r²SCAN gives Ti₂CoSi in F-43m a lowest optical-branch frequency at the BZ center (negative for an imaginary mode) of 215.2 cm⁻¹. r²SCAN predicts that InGa₂AlO₆ in R-3 (at 5 GPa) has a lowest optical-branch frequency at the BZ center (negative for an imaginary mode) of 118.9 cm⁻¹, a direction-averaged lattice contribution to the thermal conductivity at 300 K of 8.488 W/m·K, a κL perpendicular to c at 300 K of 8.851 W/m·K and a mean κ_lat of the monoisotopic crystal at T = 300 K of 8.506 W/m·K. optPBE-vdW predicts that Hf₃Zn in P4/mmm (remark: without LO-TO splitting) has a maximum zone-center phonon frequency (no LO-TO splitting) of 163 cm⁻¹. HISS gives rhombohedral barium titanate (-1.6% (11-20) biaxial strain) a calculated electronic band gap of 4.4 eV. In experiments on unstrained BaTiO3 (P4mm), the band gap is 3.2 eV.